Computed values

Be1 Cd1 Se2 (space group I-42d); r2SCAN; lattice constant a: 5.731 Å; lattice constant c: 10.80 Å; density: 5.229 g/cm³; mean distance to the nearest neighbour: 2.352 Å; mean distance from Cd to its 4 nearest neighbours: 2.647 Å
Be3 Cd1 S3 Se1 (space group R3m); r²SCAN+SOC (remark: doubtful: it includes the strain energy of another functional's geometry); formation energy: -0.94 eV/atom
O6 Sr1 Ta2 (space group P-31m); PBEsol; energy relative to the P4/mmm structure: 14.67 meV/atom
Hf1 Se3 Te3 Zr2 (space group P3m1), at 1.5 GPa; rVV10; lowest optical phonon at the zone centre (negative if imaginary): 23.42 cm⁻¹
Al1 In2 N3 (space group I-4m2); WC; calculated smallest direct gap: 0.582 eV
GeSn2S5Se (space group P3m1); MACE-MPA-0+D3(BJ) (machine-learned potential) (remark: without LO-TO splitting); highest zone-center phonon: 359 cm-1
Nb2 Ni1 Ti1 (space group P4mm); PBEsol; formation energy: -0.10 eV/atom
Hf1 O2 (space group P-3m1); DD-r²SCANH; calculated smallest direct gap: 7.786 eV [experimental value: Hf1 O2 (monoclinic, P21/c): smallest direct gap = 5.61 eV (powder, 300 K, diffuse reflectance)]
Mn3 Ru1 Sn8 (space group P422); r2SCAN; density of states within about 0.4 eV of the Fermi level: 0.482 states/eV per atom; spin polarisation near the Fermi level: -11.90 %; highest zone-centre vibration of the computed cell: 219.2 cm⁻¹; largest spin moment on one atom: 3.751 μB; energy of mixing from MnSn2 and RuSn2 in the I4/mcm structure: -37.23 meV/atom
quartz (SiO2) (space group P3221); r2SCAN; lattice constant a: 4.921 Å; lattice constant c: 5.416 Å; density: 2.635 g/cm³; mean distance to the nearest neighbour: 1.612 Å; mean distance from Si to its 4 nearest neighbours: 1.614 Å [experimental value: a = 4.913, c = 5.405 Å (α-quartz), density = 2.65 g/cm³ (β-quartz (low-temperature, trigonal), 298 K)]
Au4 Li1 Y1 (space group R3m); PBEsol (remark: without LO-TO splitting); highest zone-center phonon: 474 cm-1
Ba4 Br1 H1 N2 (space group R-3m); PET-OMat-S (machine-learned potential); formation energy: -0.88 eV/atom
Cd2HgZnTe4 (space group Pm); HSE06; volume: 33.7 Å³/atom
Al2 Se3 Te1 Zn1 (space group P1); PBEsol; static dielectric constant: 9.8
C1 Ga2 O1 (space group I-42d); HSE06; formation energy: -0.63 eV/atom
Cu3 La1 Lu1 Sc1 (space group I4/mmm); HSE06; formation energy: -0.21 eV/atom
TiHfZn4 (space group F-43m); MACE-MPA-0 (machine-learned potential); shear modulus (Hill average): 58.14 GPa; Young's modulus (Hill average): 148.2 GPa; elastic constant C11: 187.6 GPa; elastic constant C12: 70.75 GPa; elastic constant C44: 57.93 GPa; Poisson's ratio (Hill average): 0.275
Ag2 Ge1 Hg1 Te4 (space group I-4), -0.75% biaxial strain in the (001) plane; PBEsol; energy relative to the unstrained cell: 0.423 meV/atom; mean in-plane stress, positive in tension: -0.300 GPa
Mg2 Sn2 Sr1 (space group I4/mmm); vdW-DF-cx; density of states within about 0.2 eV of the Fermi level: 0.385 states/eV per atom; shear modulus (Hill average): 17.77 GPa; Young's modulus (Hill average): 46.73 GPa; elastic constant C11: 74.27 GPa; elastic constant C12: 18.05 GPa; elastic constant C13: 30.02 GPa
Hf2S (space group P63/mmc); HSE06 (remark: doubtful); density of states within about 0.2 eV of the Fermi level: 0.262 states/eV per atom
F4 Tl2 V1 (space group I4/mmm); HSE06; formation energy: -2.41 eV/atom
Ca3 S1 Te2 (space group P-3m1); vdW-DF-cx; volume: 28.2 Å³/atom
Be1 Te4 Zn3 (space group P-43m), +3% biaxial strain in the (001) plane; CAM-B3LYP; calculated smallest direct gap: 4.778 eV
Al4 Ga3 In1 La2 (space group Amm2), +1.6% uniaxial strain along [001]; PBEsol; lowest optical phonon at the zone centre (negative if imaginary): 69.30 cm⁻¹
Al1 N6 Sc5 (space group P2/m); LDA; calculated band gap: 0.00 eV
MgTa2O6 (space group C2/m); SevenNet-0 (machine-learned potential) (remark: without LO-TO splitting); highest zone-center phonon: 836 cm-1
Te4 Ti1 Zr1 (space group C2/m); r²SCAN+D3(BJ) (remark: without LO-TO splitting); highest zone-center phonon: 247 cm-1
Be1 S3 Te2 Zn4 (space group R3m), -2% biaxial strain in the (10-10) plane; PET-OMat-S (machine-learned potential); lowest optical phonon at the zone centre (negative if imaginary): 29.75 cm⁻¹
Y5Pb2O12 (space group C2/m); SOGGA; volume: 13.9 Å³/atom
B1 Ga2 P3 (space group P3m1); PBEsol; formation energy: -0.19 eV/atom
Mg1 O4 Sc2 (space group Fd-3m); rigid-ion Morse (force field); volume: 12.0 Å³/atom
Br3 Sn1 Tl1 (space group R-3); HSE06; calculated smallest direct gap: 3.113 eV